First-principles data

Compound; Space group; Case; Method; Remark; Result; expt.
ordered W0.75Mo0.25Te2; Pm, no. 6; under uniaxial strain of +1.5% in the [001] direction; PBE+D3(BJ); -; "density of electronic states g(E) within roughly 0.4 eV on either side of the Fermi level 0.306 states/eV per atom; E_strained − E_unstrained 0.706 meV/atom; uniaxial stress (tension positive) 0.402 GPa"; -
C15 CaAl2; Fd-3m; +1% biaxial strain in the (001) plane; PET-OMAD-S (machine-learned potential); -; atomic volume 21 Å³/atom; unstrained CaAl2 (Fd-3m): volume = 21.49 Å³/atom (diffraction)
Hf2Nb3N5; R-3m; -; PBEsol; -; "density 10.83 g/cm3; average nearest-neighbour interatomic distance 2.205 angstrom; a-axis length 3.130 angstrom; lattice parameter c 38.24 angstrom; average nearest-neighbor distance at the 6-coordinate Nb site 2.216 angstrom"; -
MgZnO2; P4/mmm; +2% biaxial strain in the (001) plane; HSE06@PBE; -; theoretical band-gap energy 3.0 eV; MgZnO2 (alloy, P63mc): band gap = 4.5 eV (film)
perovskite MgGeO3; Pnma; +1% biaxial strain in the (001) plane; PBEsol; -; "a-axis length 5.195 angstrom; lattice parameter b 7.323 angstrom; lattice parameter c 4.930 angstrom; density 5.133 g/cm3; average nearest-neighbour interatomic distance 1.935 angstrom; shortest center-to-vertex distance in the Mg coordination polyhedron 2.036 angstrom"; unstrained MgGeO3 (ilmenite, R-3): density = 4.97 g/cm³
MoReTe4; -; two-dimensional (2D) nanosheet, +2.4% uniaxial strain along the shortest lattice vector; BLYP; -; work function φ 4.1 eV; -
Ag2NiSn; P4/nmm; -; PBEsol; -; density of electronic states g(E) within roughly 0.2 eV on either side of the Fermi level 0.435 states/eV per atom; -
cubic barium ruthenate; -; -; PBEsol; doubtful; net magnetization 0.3 μB/atom; saturation moment per atom = 0.16 μB (3C cubic perovskite)
ordered Sn0.5Si0.5O2; F-43m, no. 216; -; PBE+U; -; bulk elastic modulus 105 GPa; -
InGa3O6; Cm; -; HSE06@PBE; -; theoretical lowest direct band-gap energy E_dir 2.870 eV; In0.5Ga1.5O3 (alloy, monoclinic beta-Ga2O3 type (dominant), C2/m): band gap = 4.55 eV (film)
ZrNi4Zn; F-43m, no. 216; -; SevenNet-0 (machine-learned potential); -; atomic volume 13 Å³/atom; -
Mo3ReS8; Imm2, no. 44; biaxial ε_∥ = -2%, (010) plane; r²SCAN+D3(BJ); -; "a-axis length 3.100 angstrom; lattice parameter b 24.83 angstrom; lattice parameter c 5.392 angstrom; density 5.845 g/cm3; average nearest-neighbour interatomic distance 2.382 angstrom; shortest center-to-vertex distance in the Mo coordination polyhedron 2.386 angstrom"; -
Pb2SSe; R-3m; -; r²SCAN+rVV10; doubtful: it includes the strain energy of another functional's geometry; ΔE_f -0.7 eV per atom; -
ordered Mo0.5W0.5S2; P-6m2, no. 187; biaxial ε_∥ = +1%, (0001) plane; GFN1-xTB (tight binding); "doubtful: it relaxed to a cell whose proportions differ from the given one's by over 8%; without LO-TO splitting"; highest phonon wavenumber at q = 0 (without LO–TO splitting) 438 1/cm; -
Li12Mg16Eu; I-43m; -; PBE+U; -; a-axis length 10.84 angstrom; -
TiTaRuCo; P4mm, no. 99; -; PBEsol; -; net magnetization 0.3 μB/atom; -
ilmenite-type magnesium metasilicate; -; biaxial ε_∥ = +3%, (0001) plane; MACE-MPA-0 (machine-learned potential); -; wavenumber of the lowest-lying optical phonon at the Brillouin zone centre (negative if imaginary) 253.6 1/cm; -
ordered ScTa0.5Nb0.5O4; P2, no. 3; applied [010]–[100] shear of +2.25%; HSE06; -; theoretical lowest direct band-gap energy E_dir 5.254 eV; -
LiBO2; P21/c; at 2 GPa; PBEsol; without LO-TO splitting; highest phonon wavenumber at q = 0 (without LO–TO splitting) 1467 1/cm; -
CdSnO2; P4mm, no. 99; keeping the MgSnO2 lattice; revPBE+D3(BJ); -; theoretical lowest direct band-gap energy E_dir 0.991 eV; -
diindium pentatelluride (In2Te5); I4/m, no. 87; -; rev-vdW-DF2; doubtful; electron band mass 0.34 mₑ; -
alpha-NaFeO2-type lithium indium diselenide; R-3m, no. 166; -; PET-OMAD-S (machine-learned potential); -; total-energy difference E − E_Pna21 27.33 meV/atom; -
gamma-lithium arsenate; -; -; LDA; -; atomic volume 10 Å³/atom; -
SbFeSe3; R3; -; PBEsol; -; net magnetization 0.0 μB/atom; -